* SnS2 (tin(IV) sulfide) (P6_3/mmc, hexagonal): MS-PBEl calculated min. direct gap 0.614 eV; vs measured: SnS2 (CdI2 type, P-3m1): smallest direct gap = 2.88 eV (single crystal, forbidden direct transitions, optical absorption)
* GaBN2 (P-6m2, hexagonal), under 2 GPa pressure: PBEsol+D3+SOC calculated min. direct gap 1.942 eV
* C10H8 (P21/c), at 0.5 GPa: DD-RSH-CAM calculated min. direct gap 5.406 eV; vs measured: C10H8 (P21/c) at ambient pressure: band gap = 5.0 eV (lower end of the quoted range of measured gaps)
* SnAu2MgS4 (P-42m, tetragonal): r2SCAN0 calculated min. direct gap 1.467 eV
* ZnCdMg2O4 (Pm, monoclinic), +1.6% strain applied along the [100] axis: HSE06@PBE calculated min. direct gap 2.929 eV
* PbPdSe2O6 (C2/c), on the lattice of BaPdSe2O6: HSE06 calculated min. direct gap 3.510 eV, mh* (harmonic average over directions) 1.550 mₑ
* ZnIn2Se4 (zinc indium selenide) (P-42m, tetragonal): HSE06 calculated min. direct gap 1.846 eV, mh* (harmonic average over directions) 0.356 mₑ, isotropic shear modulus μ (Hill approximation) 20.92 GPa, Young's modulus (Voigt–Reuss–Hill average) 52.88 GPa, C11 54.96 GPa, C12 30.38 GPa; vs measured: ZnIn2Se4 (alloy, I-42m): smallest direct gap = 1.82 eV
* Li2O (lithia) (P4_2/mnm, tetragonal): GW (G0W0 from r2SCAN) calculated min. direct gap 5.922 eV
* Rb2GeCl4 (C2/m, monoclinic), lattice fixed to that of Rb2SnCl4: WC calculated min. direct gap 2.716 eV
* LiNbO3 (LN) (R-3c, rhombohedral), lattice fixed to that of LiUO3: HSE06 calculated min. direct gap 3.059 eV; vs measured: unstrained LiNbO3 (R3c): smallest direct gap = 3.9 eV (single crystal, 298 K, direct transition)
* Ba3P2O2Se6 (P-3m1, trigonal): HSE06 calculated min. direct gap 1.993 eV
* ZnS (zinc sulphide) (I4/m, tetragonal): r2SCAN calculated min. direct gap 2.694 eV; vs measured: ZnS (cubic, F-43m): band gap = 3.67 eV (298 K)
* LaScOSe2 (P4/nmm), on the lattice of LaInOSe2: WC calculated min. direct gap 0.184 eV
* KInS2 (Pna21): revPBE0 calculated min. direct gap 3.917 eV
* CoPSe (cobalt phosphoselenide) (P2_1/c, monoclinic), biaxial ε∥ = -1.2%, (100) plane: PBEsol (remark: doubtful: the gap is so narrow that the bands may be crossed or inverted) calculated min. direct gap 0.607 eV
* CsAgCdSe2 (I-4m2), on the lattice of CsAgCdTe2: RS-DDH calculated min. direct gap 1.595 eV, median optical excitation energy 5.817 eV
* KInP2S7 (C2), at 2 GPa: evGW@r2SCAN calculated min. direct gap 4.074 eV
* Cu2Mg2Ba3As4 (P-3m1, trigonal): PBE0 calculated min. direct gap 1.893 eV
* Ge4Zn2O4Br3Cl (P1, triclinic): GW (G0W0 from HSE06) calculated min. direct gap 3.983 eV
* InAg2AsS4 (I-4, tetragonal): MS2 calculated min. direct gap 1.495 eV
* α-sodium monouranate, strained +3% in shear between [100] and [010]: LDA+SOC calculated min. direct gap 1.608 eV
* C6H16B2Cl4N2 (P-1, triclinic), biaxial ε∥ = +3%, (001) plane: HSE06+D3 calculated min. direct gap 7.485 eV
* Nb2SrBa3O9 (P-3m1, trigonal), +2.4% strain along [11-20], no Poisson relaxation: B3PW91 calculated min. direct gap 4.718 eV
* CaMg2S3 (C2/m): HSE12 calculated min. direct gap 4.899 eV, mh* (harmonic average over directions) 0.511 mₑ, isotropic shear modulus μ (Hill approximation) 47.72 GPa, Young's modulus (Voigt–Reuss–Hill average) 117.4 GPa, VRH Poisson's ratio 0.230, longitudinal wave speed cL in a polycrystal 7.167 km/s